First-principles data

The (0001) surface of Fe2Ni7 in P-31m (12.0 Å film) was studied in PBEsol, where its density of states within about 0.2 eV of the Fermi level equals 1.051 states/eV per atom, its spin polarisation near the Fermi level equals -69.24 % and its largest spin moment on one atom equals 2.645 μB.
Within MS-PBEl, a N3WY(0 1 0) slab in C2/m (3.6 Å film) is found to have an electron affinity of 4.0 eV.
Cd_Mg in MgTe in R-3m (1 in 14) was studied in PET-OMat-S+D3(BJ) (machine-learned potential), where its substitution energy equals 0.9 eV.
an Al4NiRh2Ru(1 1 0) slab in P4mm (10.5 Å film) was studied in LDA, where its density of states within about 0.2 eV of the Fermi level equals 0.393 states/eV per atom.
Within HSE06, a Ni4Ru(1 1 0) slab in I4/m (4.0 Å film) is found to have a density of states within about 0.2 eV of the Fermi level of 0.711 states/eV per atom.
an AlCoMn2(1 1 0) slab in P4mm (8.0 Å film) was studied in BEEF-vdW, where its density of states within about 0.2 eV of the Fermi level equals 0.767 states/eV per atom, its spin polarisation near the Fermi level equals -7.74 % and its largest spin moment on one atom equals 3.648 μB.
Within LDA, Rh substituting for Mg in zinc-blende MgSe in F-43m (6.25% Rh) (remark: doubtful) is found to have a calculated widest gap near the Fermi level of 0.749 eV. Experimentally, undoped MgSe (zinc blende, F-43m) has a band gap of 4.05 eV (300 K).
a Fe2Si(10-10) slab in P-62m (5.6 Å film) was studied in r2SCAN, where its work function equals 4.7 eV.
LaLi3Nb4O12 in Im-3 was studied in r2SCAN, where its lattice constant a equals 7.677 Å.
Pd substituting for Rh (site 1 of 2) in RuRh4Pt7 in P-3m1 (6.25% Pd) was studied in r2SCAN, where its lattice constant a equals 2.749 Å, its lattice constant c equals 26.87 Å, its mean distance from the doped site to its 12 nearest neighbours equals 2.756 Å and its change in volume per atom equals 0.187 %.
Within r2SCAN, Se_Te (site 2 of 8) in Cd7MgTe8 in R3m (1 in 24) is found to have a substitution energy of -0.3 eV.
BaBiY in I4/mmm was studied in r2SCAN, where its lattice constant a equals 4.987 Å, its lattice constant c equals 18.30 Å, its density equals 6.353 g/cm³, its mean distance to the nearest neighbour equals 3.437 Å and its shortest distance between two atoms equals 3.324 Å.
V_Te^{×} (next to 1 Cr and 2 Ti) in CrTe8Ti3 in R-3m (24-atom cell) was studied in r²SCAN+rVV10, where its density of states within about 0.4 eV of the Fermi level equals 0.373 states/eV per atom, its spin polarisation near the Fermi level equals 28.00 %, its net spin moment of the cell equals 6.735 μB and its largest spin moment on one atom equals 3.483 μB.
LiRu2Zn3Zr6 in I4mm was studied in r2SCAN, where its volume equals 18 Å³ per atom.
TlGeSbBr6 in P312 was studied in PET-OMat-S (machine-learned potential), where its lowest optical phonon at the zone centre (negative if imaginary) equals -33.00 cm⁻¹.
a Ru5Sc6Sn(0 0 1) slab in Immm (13.5 Å film) was studied in r2SCAN, where its density of states within about 0.2 eV of the Fermi level equals 0.688 states/eV per atom.
Within r2SCAN, a (110) thin film of O3SrTc (about 10 Å thick (on the ordered crystal's own axes), with S for the outermost O) is found to have an electron affinity of 4.0 eV.
Within r²SCAN+D3(BJ)-ATM, an ilmenite O3SnZn(10-11) slab (8.7 Å film) is found to have a surface energy of 2.0 J/m².
Within r2SCAN, Cu4Ge2S5Se in P1 is found to have an energy of mixing from Cu2GeSe3 and Cu2GeS3 in the Cc structure of 8.117 meV/atom.
Within PET-OMat-S (machine-learned potential), STeZn2 in R3m is found to have an energy of formation of -0.6 eV per atom.
a Cr4FeNb5(1 1 0) slab in P4/mmm (4.3 Å film) was studied in PBEsol+DMFT, where its largest lasting moment of a d shell in the paramagnet equals 1.427 μB, its largest instantaneous moment of a d shell equals 2.501 μB and its mass enhancement of the quasiparticles equals 2.059.
A two-dimensional crystal of GaTe in R-3m (2 layers) was studied in HSE06+D3, where its calculated band gap equals 1.6 eV. Experimentally, GaTe (C2/m) has a band gap of 1.67 eV (nanostructure, 4 layers, room-temperature photoluminescence peak).
Within PBEsol, Be_Cu in AsCu3S4 in P-43m (1 in 12) is found to have a density of states within about 0.4 eV of the Fermi level of 0.370 states/eV per atom.
Within r2SCAN, Tl_S^{×} in RbSTl in C2/m (36-atom cell) is found to have a net spin moment of the cell of 1 μB and a largest spin moment on one atom of 0.184 μB.